Simulation summary

crystal & symmetry & theory & remark & result & lab value \\
\hline
AlB2-type TiB$_{2}$ & #191 & DFT-r2SCAN & doubtful & ħω_p (directional average) 3.659 eV; Drude ħω_p (ab-plane component) 3.738 eV; intraband plasma energy for polarisation parallel to the c axis 3.495 eV; bulk resistivity × MFP, c direction 28.07 10⁻¹⁶ Ω m² & - \\
rock-salt TaC & #225 & DFT-PBEsol & - & ħω_p (directional average) 8.299 eV; orientation-averaged ρλ product 6.933 10⁻¹⁶ Ω m² & plasma energy 7.9 eV (fit to optical phase data) \\